Computed values

Ag2 Rh1 Ti1 (No. 139) (at p = 3 GPa) was studied in HSE06, where its density of states within about 0.2 eV of the Fermi energy equals 0.319 states/eV per atom and its avg. Fermi velocity vF equals 5.027 10⁵ m/s.
Within SevenNet-0 (machine-learned potential), Al3 Mn1 Rh2 (No. 123) (biaxial ε∥ = -0.75%, (001) plane) is found to have a min. optical phonon freq. at Γ (imag. as negative) of 101.9 1/cm.
Cs2 F6 Pd1 (No. 164) (at p = 20 GPa) was studied in HSE06, where its theoretical direct gap Eg,dir equals 4.411 eV.
Al6 B1 Ga1 N8 (No. 115) was studied in mBJ, where its electron effective mass equals 0.50 m_e.
Mn1 Rh1 Si1 Ti1 (No. 216) was studied in PBEsol, where its hole eff. mass (directional harmonic avg.) equals 0.324 m_e, its Hill shear modulus equals 122.9 GPa, its E_Hill equals 315.3 GPa, its C11 equals 429.3 GPa and its C12 equals 148.9 GPa.
S1 Te1 Zn2 (No. 1) was studied in PET-OMat-S+D3(BJ) (machine-learned potential), where its formation energy from the elements equals -0.49 eV atom⁻¹.
Within r2SCAN+D3(BJ), ε-InSe (No. 187) (uniaxial [0001] strain of +0.8%) is found to have a min. optical phonon freq. at Γ (imag. as negative) of 16.39 1/cm.
Within PBEsol, Ag1 Ga1 Hg2 S4 (No. 121) is found to have a C44 of 25.16 GPa, a highest Γ-point phonon frequency of the simulation cell of 327.2 1/cm, a ν (Hill average) of 0.372, a polycrystalline P-wave velocity of 3.764 km s⁻¹, a speed of sound (shear waves, polycrystal) of 1.697 km s⁻¹ and a ΘD (elastic) of 200.1 K.
Br1 La3 O4 (No. 123) was studied in HSE06, where its theoretical direct gap Eg,dir equals 4.187 eV.
Within PBEsol, Al1 As2 Ga2 Sb1 (No. 156) is found to have a formation energy from the elements of -0.22 eV atom⁻¹.
Within HSE06, Ga4PAs3 (P-4m2) is found to have a theoretical Eg of 1.72 eV. When Ga4PAs3 (alloy, F-43m) is measured, the band gap is 1.72 eV (film, photoluminescence).
Within HSE06, Rh1 Sc3 Si2 Y3 (No. 189) is found to have a density of states within about 0.2 eV of the Fermi energy of 0.789 states/eV per atom.
Within r²SCAN, SrNb2O6 (P-31m) is found to have a formation energy from the elements of -3.15 eV atom⁻¹.
Pb1 Se1 (No. 139) was studied in r2SCAN+rVV10, where its crystallographic density Dx equals 8.207 g/cm3, its mean nearest-neighbour distance equals 3.067 angstrom, its a-axis length equals 4.338 angstrom, its lattice constant c equals 6.154 angstrom and its mean bond length between the Pb site and its 3 nearest neighbours equals 3.067 angstrom. When Pb1 Se1 (rock salt, Fm-3m) is measured, the density is 8.26 g/cm³.
Within PET-OMat-S (machine-learned potential), Ba2 S2 Se1 (No. 12) is found to have a mean atomic volume of 32.0 Å³ per atom.
Within rVV10+SOC, NiGa2S4 (C2/m) (-4.5% uniaxial strain along [010]) is found to have a magnetic moment of 0.00 μB per atom.
Cl1 Cs1 O6 Ti1 (No. 149) was studied in PBEsol, where its Hill shear modulus equals 24.08 GPa, its E_Hill equals 63.95 GPa, its C11 equals 157.7 GPa, its C12 equals 93.83 GPa and its C13 equals 17.82 GPa.
HgZnSe2 (Pmn21) was studied in r²SCAN, where its formation energy from the elements equals -0.54 eV atom⁻¹.
Within PBEsol, CaScGa (P63/mmc) is found to have a mean atomic volume of 22.8 Å³ per atom.
Within HSE06, Cd1 Mg4 S5 (No. 119) is found to have an electron effective mass of 0.27 m_e.
Within LDA (VWN), Co7 Ir1 (No. 225) (using the IrRh7 cell parameters) is found to have a magnetic moment of 1.65 μB per atom.
Co1 In1 Mn2 (No. 216) was studied in LDA (remark: not the ground state), where its magnetic moment equals 1.94 μB per atom. Measurements on it find a saturation moment per atom of 0.475 μB (polycrystal, 5 K, SQUID).
Within r²SCAN, Al1 In1 P2 (No. 156) (uniaxial [0001] strain of -0.75%) is found to have an average lateral strain of 0.158 %.
Br5 Cl1 Cs2 Si1 (No. 107) was studied in r²SCAN, where its formation energy from the elements equals -1.55 eV atom⁻¹.
O8 Si1 Sn3 (No. 65) was studied in r²SCAN, where its Hill shear modulus equals 118.2 GPa, its E_Hill equals 302.5 GPa, its ν (Hill average) equals 0.280, its polycrystalline P-wave velocity equals 7.733 km s⁻¹, its speed of sound (shear waves, polycrystal) equals 4.273 km s⁻¹ and its ΘD (elastic) equals 638.3 K.
N2 Nb1 Ta1 (No. 25) was studied in PBEsol, where its bulk modulus equals 350 GPa.
HSbS2 (C2/m) (+1.6% biaxial strain in the (010) plane) was studied in r2SCAN+D3(BJ), where its strain energy per atom equals 1.285 meV/atom and its average in-plane stress (tensile positive) equals 0.582 GPa.
Within PBEsol+D3, O6 Sr5 Zn1 (No. 12) (remark: doubtful: it includes the strain energy of another functional's geometry) is found to have a formation energy from the elements of -2.52 eV atom⁻¹.
Within r²SCAN, Al2 Ga1 N6 Sc3 (No. 156) (using the In3GaAl2N6 cell parameters) is found to have a min. optical phonon freq. at Γ (imag. as negative) of 70.46 1/cm.
MgHg3S2Te2 (R3m) (+2% biaxial strain in the (0001) plane, other dimensions held) was studied in MACE-MPA-0 (machine-learned potential), where its strain energy per atom equals 7.304 meV/atom and its average in-plane stress (tensile positive) equals 1.779 GPa.
Within LAK, Al4 Pd1 Ru3 (No. 229) is found to have a density of states within about 0.4 eV of the Fermi energy of 0.514 states/eV per atom.
Co1 Cu1 Mg2 Zn2 (No. 12) was studied in PBEsol, where its mean atomic volume equals 14.3 Å³ per atom.